{"formula": "ReO3-type WO₃", "case": "-1.5% uniaxial strain parallel to [111]", "observed": "unstrained WO3 (P21/c): volume 13.22 Å³/atom (diffraction)", "xc": "PET-MAD-S 1.6 (machine-learned potential)", "mean atomic volume [Å3/atom]": 13.6}
{"formula": "rhombohedral VTiC₂", "sg": "R3̄m", "xc": "GFN1-xTB (tight binding)", "mean atomic volume [Å3/atom]": 9.1}
{"formula": "orthorhombic Ga₃P₂As", "sg": "Imm2", "case": "+1.2% uniaxial strain parallel to [001]", "xc": "DFT (r2SCAN)", "mean atomic volume [Å3/atom]": 21.4}
{"formula": "Zr2TiPdSi4", "sg": "Pm", "case": "-1.2% biaxial strain in the (001) plane", "xc": "DFT (PBE)", "mean atomic volume [Å3/atom]": 16.6}
{"formula": "orthorhombic Nb₂CN", "sg": "Pmm2", "case": "(100) plane strained biaxially by +2%", "xc": "DFT (PBE)", "mean atomic volume [Å3/atom]": 11.6}
{"formula": "cubic ordered Ca₃Si₀.₅Ge₀.₅N", "sg": "Fm3̄m", "xc": "SCAN", "mean atomic volume [Å3/atom]": 21.9}
{"formula": "WMoSSe3", "sg": "P3m1", "xc": "PBE+D3(BJ)", "mean atomic volume [Å3/atom]": 19.1}
{"formula": "rock-salt ZnO", "observed": "ZnO (P63mc): volume 11.90 Å³/atom (293 K, diffraction)", "xc": "DFT (PBEsol)", "mean atomic volume [Å3/atom]": 9.8}
{"formula": "rhombohedral ordered Hf₀.₄Zr₀.₆O₂", "sg": "R3̄m", "case": "(0001) plane strained biaxially by +2%", "xc": "SevenNet-l3i5 (machine-learned potential)", "mean atomic volume [Å3/atom]": 11.4}
{"formula": "cubic ScTlK₂Br₆", "sg": "Fm3̄m", "xc": "DFT (PBEsol)", "mean atomic volume [Å3/atom]": 36.9}
{"formula": "trigonal ordered WS₀.₂₅Se₁.₇₅", "sg": "P3m1", "case": "-1% uniaxial strain parallel to [112̄0]", "xc": "PBE+D3(BJ)", "mean atomic volume [Å3/atom]": 19.4}
{"formula": "KScRu2O6", "sg": "Amm2", "xc": "MACE-MPA-0 (machine-learned potential)", "mean atomic volume [Å3/atom]": 12.6}
{"formula": "cubic ZrSiO₄", "sg": "F4̄3m", "observed": "ZrSiO4 (I41/amd): volume 10.95 Å³/atom (diffraction)", "xc": "PBE+U", "mean atomic volume [Å3/atom]": 23.9}
{"formula": "orthorhombic Ni₃Cs₂P₂I₂", "sg": "Fmm2", "case": "(100) plane strained biaxially by +1%", "xc": "PET-OMAD-S (machine-learned potential)", "mean atomic volume [Å3/atom]": 28.8}
{"formula": "rhombohedral C₂Si₃", "sg": "R3m", "xc": "GFN1-xTB (tight binding)", "remark": "doubtful: it relaxed to a cell whose proportions differ from the given one's by over 8%", "mean atomic volume [Å3/atom]": 13.6}
{"formula": "monoclinic NiPtGe₂", "sg": "P2₁/m", "case": "(001) plane strained biaxially by -1.5%", "xc": "optB88-vdW", "mean atomic volume [Å3/atom]": 15.5}
{"formula": "trigonal Al₂InBAs₄", "sg": "P3m1", "xc": "PET-MAD-S 1.6 (machine-learned potential)", "mean atomic volume [Å3/atom]": 21.9}
{"formula": "rhombohedral Si₃C", "sg": "R3m", "case": "at 20 GPa", "xc": "DFT (r2SCAN)", "remark": "doubtful: it relaxed to a cell whose proportions differ from the given one's by over 8%", "mean atomic volume [Å3/atom]": 12.6}
{"formula": "TaWMoP3", "sg": "P-6m2", "case": "P-6m2 order with 0% unlike pairs", "xc": "SevenNet-l3i5 (machine-learned potential)", "mean atomic volume [Å3/atom]": 15.1}
{"formula": "hexagonal InNi₂", "observed": "volume 12.97 Å³/atom (diffraction)", "xc": "DFT (PBEsol)", "mean atomic volume [Å3/atom]": 13.4}
{"formula": "tetragonal Cu₂Sc", "sg": "I4/mmm", "xc": "MACE-MPA-0 (machine-learned potential)", "mean atomic volume [Å3/atom]": 15.2}
{"formula": "rutile FeF₂", "sg": "P4₂/mnm", "case": "(001) plane strained biaxially by -1%", "observed": "unstrained FeF2 (P42/mnm): volume 12.16 Å³/atom (diffraction)", "xc": "MACE-MPA-0 (machine-learned potential)", "mean atomic volume [Å3/atom]": 12.8}
{"formula": "γ-Sn₃N₄", "xc": "DFT (LDA)", "mean atomic volume [Å3/atom]": 12.8}
{"formula": "rutile TiO₂", "case": "(001) plane strained biaxially by +0.5%", "observed": "unstrained TiO2 (P42/mnm): volume 10.41 Å³/atom (diffraction)", "xc": "DFT (r2SCAN)", "mean atomic volume [Å3/atom]": 10.5}
{"formula": "rock-salt ZrN", "observed": "volume 11.99 Å³/atom (diffraction)", "xc": "PET-MAD-S 1.6 (machine-learned potential)", "mean atomic volume [Å3/atom]": 12.2}
{"formula": "cubic GaRbO₂", "sg": "Fd3̄m", "xc": "DFT (LDA)", "mean atomic volume [Å3/atom]": 17.8}
{"formula": "Ag2VO3", "sg": "P21/c", "xc": "PBE+U", "mean atomic volume [Å3/atom]": 14.3}
{"formula": "trigonal In₆PAs₅", "sg": "P3m1", "case": "(0001) plane strained biaxially by -1.2%", "xc": "PET-OMAD-S (machine-learned potential)", "mean atomic volume [Å3/atom]": 27.3}
{"formula": "monoclinic TaNS", "sg": "C2/m", "xc": "DFT (r2SCAN)", "mean atomic volume [Å3/atom]": 19.5}
{"formula": "monoclinic ordered Ga₀.₇₅Al₀.₂₅N", "sg": "Pm", "case": "ordered Pm structure with 33% unlike-atom pairs", "xc": "GFN1-xTB (tight binding)", "mean atomic volume [Å3/atom]": 12.8}
{"formula": "orthorhombic Nb₄CN₃", "sg": "Cmmm", "xc": "SevenNet-0 (machine-learned potential)", "mean atomic volume [Å3/atom]": 11.2}
{"formula": "monoclinic ordered Si₀.₅Ge₀.₅", "sg": "Cm", "xc": "DFT (PBE)", "mean atomic volume [Å3/atom]": 23.0}